trigonal aluminum indium gallium arsenide (Al₂InGa₃As₆) (P31m, #157) / MACE-MPA-0 (machine-learned potential) / lowest optical-branch frequency at the BZ center (negative for an imaginary mode): 58.85 cm-1
rhombohedral zirconium tin sulfide (ZrSn₃S₈) (R3̄m, #166), uniaxial strain ∥ [0001]: +1.6%, transverse dimensions constant / AM05 / conduction-band effective mass: 0.49 m₀
low cristobalite (silicon dioxide), uniaxial strain ∥ [110]: +2%, transverse dimensions constant / HSE06@PBE / calculated minimum direct band gap: 7.272 eV [expt.: unstrained SiO2 (P42/mnm): optical gap 8.75 eV (single crystal, 290 K, optical absorption threshold)]
cubic vanadium cobalt nitride (VCo₃N) (Pm3̄m, #221), (001) in-plane biaxial strain of +1.5% / GGA-PBEsol / near-Fermi-level density of states (DOS, window half-width ≈ 0.2 eV): 1.152 states/eV per atom / degree of spin polarisation around EF: 35.97 % / maximum local spin moment: 1.295 Bohr magnetons
trigonal Ge₂SbScTe₅ (P3m1, #156), +2.4% biaxial (0001) strain at constant perpendicular cell length / GW (G0W0 from PBE) / calculated bandgap: 0.6 eV
tetragonal AuGaGeSe₄ (I4̄, #82) / GGA-PBE / cell length a: 5.775 Å / unit-cell edge length c: 10.87 Å / density: 6.003 g/cm³ / mean distance to the closest neighbouring atom: 2.461 Å / shortest Ga–neighbor distance in the first coordination shell: 2.470 Å / maximum first-shell Ga–neighbour separation r_max: 2.470 Å
orthorhombic nickel cadmium oxide (NiCdO₄) (Amm2, #38) / rev-vdW-DF2 / cell length a: 3.699 Å / unit cell dimension b: 3.035 Å / unit-cell edge length c: 11.46 Å / density: 6.069 g/cm³ / mean distance to the closest neighbouring atom: 1.960 Å
trigonal Ge₂MgO₅Pb (P3m1, #156) / vdW-DF-cx (remark: doubtful: the gap is so narrow that the bands may be crossed or inverted) / calculated minimum direct band gap: 0.156 eV
trigonal cadmium bismuth telluride (CdBi₄Te₇) (P3̄m1, #164) / rev-vdW-DF2 / elastic tensor component C33: 39.59 GPa / elastic tensor component C44: 20.44 GPa
trigonal titania (P3₂21, #154) / GGA-PBEsol / lowest optical-branch frequency at the BZ center (negative for an imaginary mode): 11.65 cm-1 / direction-averaged optical dielectric constant: 3.664 / mean long-wavelength refractive index: 1.914 / birefringence (ne − no): 0.036 [expt.: TiO2 (phase not stated): refractive index 2.71 (polymorph); TiO2 (rutile, P42/mnm): electronic permittivity 7 (single crystal, direction not clearly stated), size of the birefringence 0.287 (mean value)]
WNbMo2 (Imm2) / PET-OMat-S (machine-learned potential) / heat of formation: -0.1 eV atom⁻¹
orthorhombic intermetallic YAg (Cmcm, #63) / TPSS / near-Fermi-level density of states (DOS, window half-width ≈ 0.2 eV): 0.900 states/eV per atom / mean carrier speed at the Fermi energy: 3.299 10⁵ m/s